r2SCAN gives ordered Mo<sub>0.5</sub>W<sub>0.5</sub>Te<sub>2</sub> in P-1 a calculated maximum bandgap in the neighbourhood of the Fermi energy of 0.894 eV and a calculated E<sub>LUMO</sub> − E<sub>HOMO</sub> of 0.894 eV.
SevenNet-0 (machine-learned potential) predicts that a neutral scandium vacancy defect (site 2 of 2) in Sc<sub>2</sub>InAlO<sub>6</sub> in R3 (40-atom cell, from the pure elements) has a defect formation enthalpy ΔH<sub>f</sub> of 12.4 eV.
revPBE+D3(BJ) gives the AlB<sub>2</sub>N<sub>3</sub>(11-20) surface in P3m1 (8.2 Å film) (remark: doubtful: it includes the strain energy of another functional's geometry) a specific surface energy of 2.1 J/m^2.
optB88-vdW gives a neutral gallium self-interstitial in ordered Ga<sub>0.25</sub>Al<sub>0.75</sub>N in P3m1 (32-atom cell) a calculated maximum bandgap in the neighbourhood of the Fermi energy of 1.246 eV and a calculated E<sub>LUMO</sub> − E<sub>HOMO</sub> of 0.000 eV. Measurements on Ga0.25Al0.75N (alloy, wurtzite, P63mc) find a band gap of 5.25 eV (film, 300 K, deep-UV photoluminescence).